According to HSE06 hybrid DFT, fluorite-type nickel disilicide (remark: without LO-TO splitting) has a top optical phonon of 334 cm⁻¹.
At the Tersoff (force field) level, zinc-blende Si0.5Ge0.5 (+1.2% biaxial strain in the (110) plane) (remark: without LO-TO splitting) shows a top optical phonon of 442 cm⁻¹. When Si0.5Ge0.5 (diamond-type random alloy, Fd-3m) is measured, the highest zone-centre phonon is 490 cm⁻¹ (film, 300 K, Raman scattering).
At the DFT (PBEsol) level, CdZn3S3Te (P3m1) (+0.75% uniaxial strain along [1-100]) (remark: without LO-TO splitting) shows a top optical phonon of 330 cm⁻¹.
According to DFT (PBEsol), CuPt2W (Pmmm) (remark: without LO-TO splitting) has a top optical phonon of 204 cm⁻¹.
At the optB88-vdW level, 1T-silicon ditelluride (P-3m1) (+2% uniaxial strain along [11-20], other dimensions held) (remark: without LO-TO splitting) shows a top optical phonon of 289 cm⁻¹.
According to r2SCAN meta-GGA, BrCd2Cl5Cs2 (Cm) (on the lattice of Cs2Pb2BrCl5) (remark: without LO-TO splitting) has a top optical phonon of 212 cm⁻¹.
At the r2SCAN meta-GGA level, AlCZr2 MAX phase (remark: without LO-TO splitting) shows a top optical phonon of 566 cm⁻¹.
According to HSE06+D3(BJ), GeSe6SiZn2 (R3) (+1.5% uniaxial strain along [0001]) (remark: without LO-TO splitting) has a top optical phonon of 383 cm⁻¹.
At the r2SCAN meta-GGA level, LiPd2Ni9 (P-3m1) (remark: without LO-TO splitting) shows a top optical phonon of 451 cm⁻¹.
At the HSE12s level, Cd2MgO3SZn (Pm) (remark: without LO-TO splitting) shows a top optical phonon of 543 cm⁻¹.
At the HSE06 hybrid DFT level, AgAsO4Sr (Cmcm) (on the lattice of CaAgAsO4) (remark: without LO-TO splitting) shows a top optical phonon of 899 cm⁻¹.
At the DFT (PBEsol) level, Au3PSSe3 (Cm) (remark: without LO-TO splitting) shows a top optical phonon of 416 cm⁻¹.